Simulation summary

Task: estimate the r2SCAN result for K2 O6 Sb1 Ta1 (space group Fm-3m, no. 225).
Answer: calculated density 6.30 g/cc, E_compound − E_competing phases 14 meV per atom and atomisation energy per atom 5.24 eV atom⁻¹

Task: estimate the HSE06+D3 result for BiCl3 (space group P-1).
Answer: net spin moment 0.00 μ_B/atom

Q: What does PBE give for Be3 Rh1 (space group Pm-3m, no. 221) (NSP calculation)?
A: The calculated density is 5.62 g/cc, the atomisation energy per atom is 4.62 eV atom⁻¹ and the density of states at the Fermi level is 0.40 per eV per atom.

Task: estimate the PBE phonon scattering with HSE06-matched bands in an energy-diffusion equation result for an InP film of thickness 0.5 µm and doping density 1 × 10^16 cm^-3.
Answer: drift velocity of electrons at breakdown 0.548 10⁷ cm/s

Q: What does r2SCAN+rVV10 give for TlCdCl3 (thallium cadmium chloride) (space group Pnma, no. 62)?
A: The cell volume per atom is 25.7 Å³/atom.
Experiment gives it a volume of 26.44 Å³/atom (diffraction).

Q: What does RPBE give for a (11-21)-oriented Ag1 La1 Si1 surface (space group P-62m, no. 189)?
A: The RPBE energy barrier for dissociative chemisorption of NH3(g) is 0.19 eV, the dissociation barrier of adsorbed NH3 (RPBE) is 0.80 eV, the RPBE transition-state energy for NH3 dissociation is 0.19 eV, the non-dissociative NH3 adsorption energy with the RPBE functional is -0.61 eV and the RPBE dissociative adsorption energy of NH3 (adjacent fragments) is -1.12 eV.

Task: estimate the PBE result for Bi1 O6 Sr1 Ta1 (space group P312, no. 149).
Answer: calculated density 6.69 g/cc, E_compound − E_competing phases 62 meV per atom and atomisation energy per atom 5.59 eV atom⁻¹

Q: What does r2SCAN give for ZrO2: monoclinic ZrO2 with 3 C and 1 H added, and 2 O removed, in charge state +1, structure 88fd64?
A: The energy relative to the initial configuration is -6.47 eV.

Q: What does r2SCAN give for NaF (space group P63/mmc)?
A: The formation energy is -2.91 eV atom⁻¹.
Experiment gives NaF (Fm-3m) a formation enthalpy of -573.65 kJ/mol (298.15 K).

Q: What does r2SCAN give for Cd1 O4 Sc2 (space group Fd-3m, no. 227) (remark: without LO-TO splitting)?
A: The highest-frequency Γ mode without LO–TO splitting is 639 cm⁻¹.

Task: estimate the r2SCAN result for B2 Cs1 Nb1 O6 (space group Pmn21, no. 31).
Answer: calculated density 3.86 g/cc, E_compound − E_competing phases -18 meV per atom and atomisation energy per atom 6.37 eV atom⁻¹

Task: estimate the r2SCAN+U result for ordered W0.5Mo0.5O3 (space group R3, no. 146).
Answer: cell volume per atom 13.4 Å³/atom